r2SCAN predicts that an In-for-Sn substitution (next to 4 Au and 2 Sb) in tetragonal AuSn3Sb2 (#139) (on 1 of 15 sublattice sites) has a lattice parameter a of 4.235 Å, a lattice constant c of 17.97 Å, a doped-site bond distance d_avg, averaged over the 6 nearest neighbours of 3.048 Å and a volumetric strain based on volume per atom of -0.045 %.
r2SCAN gives a Cd-for-Sn substitution (next to 3 Au and 1 Sb) in orthorhombic Au2Sn2Sb (#36) (on 1 of 12 sublattice sites) a lattice parameter a of 4.396 Å, a unit-cell edge length b of 13.07 Å, a lattice constant c of 9.317 Å, a doped-site bond distance d_avg, averaged over the 4 nearest neighbours of 2.808 Å and a volumetric strain based on volume per atom of 0.168 %.
PBEsol gives NdTl3 (Pm-3m) a lattice parameter a of 4.737 Å. As measured, NdTl3 (Pm-3m) has a = 4.737 Å (diffraction).
PBEsol predicts that Gd substituting for Y in YPd5Te (P4/mmm) (1 in 4) has a lattice parameter a of 4.124 Å, a lattice constant c of 7.341 Å, a doped-site bond distance d_avg, averaged over the 12 nearest neighbours of 2.891 Å and a volumetric strain based on volume per atom of 0.184 %.
r2SCAN gives a Ru-for-Mg substitution in tetragonal magnesium acetylide (#136) (Ru doping level: 25%) a lattice parameter a of 3.860 Å, a lattice constant c of 4.764 Å, a doped-site bond distance d_avg, averaged over the 2 nearest neighbours of 2.071 Å and a volumetric strain based on volume per atom of -7.162 %.
r2SCAN gives a Mg-for-Ti substitution (site 3 of 3) in trigonal HfTi3Al2C2 (#156) (on 1 of 12 sublattice sites) a lattice parameter a of 3.121 Å, a lattice constant c of 13.93 Å, a doped-site bond distance d_avg, averaged over the 3 nearest neighbours of 2.264 Å and a volumetric strain based on volume per atom of 0.845 %.
r2SCAN+D3(BJ) gives a Bi-for-Hf substitution (5-fold site) in monoclinic Hf3S4Te2 (#12) (on 1 of 9 sublattice sites) a lattice parameter a of 14.96 Å, a unit-cell edge length b of 3.742 Å, a lattice constant c of 9.055 Å, a doped-site bond distance d_avg, averaged over the 5 nearest neighbours of 2.761 Å and a volumetric strain based on volume per atom of 1.949 %.
r2SCAN gives an Ag-for-Ni substitution (next to 4 Fe, 4 Ni and 4 Zn) in tetragonal FeNi4Zn3 (#123) (Ag doping level: 12.5%) a lattice parameter a of 2.653 Å, a lattice constant c of 13.61 Å, a doped-site bond distance d_avg, averaged over the 12 nearest neighbours of 2.665 Å and a volumetric strain based on volume per atom of 3.731 %.